Simulation summary

At the LDA level, monoclinic Ge₃C (space group No. 12) shows a density of electronic states g(E) within roughly 0.2 eV on either side of the Fermi level of 0.051 states/eV per atom, a GH of 82.57 GPa, a Young's modulus E in the Hill approximation of 198.3 GPa, a νH of 0.201, a Vickers hardness (empirical model) of 12.47 GPa and a longitudinal wave speed cL in a polycrystal of 6.108 km s⁻¹. According to PBEsol+SOC, cubic CuCo₃N (space group No. 221) has a density of electronic states g(E) within roughly 0.2 eV on either side of the Fermi level of 1.289 states/eV per atom, a maximum local spin moment of 1.321 μ_B and a largest orbital moment magnitude on any atom of 0.116 μ_B. According to mBEEF, A-type Y₂O₃ ((0001)-plane biaxial strain: +1.6%) has a cell volume per atom of 13.9 A^3/atom. Experimentally, unstrained Y2O3 (Ia-3) has a volume of 14.87 Å³/atom (diffraction). At the HSE06 level, tetragonal ordered Ga₀.₇₅Al₀.₂₅N (space group No. 121) shows a computed bandgap of 3.63 eV. Experimentally, Ga0.75Al0.25N (alloy, P63mc) has a band gap of 3.95 eV (film, 106 nm, 300 K, spectroscopic ellipsometry). According to vdW-DF2, tetragonal ordered Cd₀.₂₅Hg₀.₂₅Zn₀.₅Te (space group No. 111) has a formation energy of -0.35 eV per atom. According to PBEsol, tetragonal Au₂IrMg₃ (space group No. 123) has a cell volume per atom of 16.3 A^3/atom. According to PET-OMat-S (machine-learned potential), monoclinic ordered CdS₀.₂₅Te₀.₇₅ (space group No. 12) has a lowest zone-center optical phonon frequency (negative if imaginary) of -44.27 cm⁻¹. According to PBEsol+DMFT, hexagonal Cr₃N (space group No. 182) ((0001)-plane biaxial strain: -3%) has a largest screened d-shell local moment in the paramagnetic phase of 0.306 μ_B, a largest equal-time local magnetic moment of any d shell of 2.020 μ_B and a quasiparticle mass enhancement of 1.427. At the LDA level, orthorhombic Mg₂SO (space group No. 65) shows a lowest zone-center optical phonon frequency (negative if imaginary) of 49.28 cm⁻¹, an orientationally averaged electronic relative permittivity εr,∞ of 3.735 and a long-wavelength index of refraction (isotropic average) of 1.933. At the OFR2 level, BaAu2B2 (space group I4/mmm) (remark: doubtful: it includes the strain energy of another functional's geometry) shows a formation energy of 0.18 eV per atom. According to r2SCAN, monoclinic Al₂Ni (space group No. 11) has an electron-phonon coupling constant λ of 0.429 and an electron MFP at 300 K of 7.534 nm. According to optB88-vdW, trigonal In₂CaSi₂ (space group No. 164) has a formation energy of -0.14 eV per atom. According to PBEsol+D3(BJ), trigonal ordered ZnS₀.₂₅Se₀.₂₅Te₀.₅ (space group No. 156) has a bulk modulus K of 70 GPa. At the PBEsol level, orthorhombic Cu₃Au (space group No. 25) shows a density of electronic states g(E) within roughly 0.2 eV on either side of the Fermi level of 0.310 states/eV per atom, an average vF of 8.466 10⁵ m/s, an unscreened plasma energy averaged over polarisation directions of 7.699 eV and a directionally averaged resistivity–mean free path product of 8.383 10⁻¹⁶ Ω m². According to HSE06, tetragonal Rh₃YP (space group No. 107) (remark: without LO-TO splitting) has a highest-frequency Γ mode without LO–TO splitting of 475 cm⁻¹. At the r2SCAN level, tetragonal AgNa₂PO₄ (space group No. 121) shows an effective mass of electrons of 0.47 m0.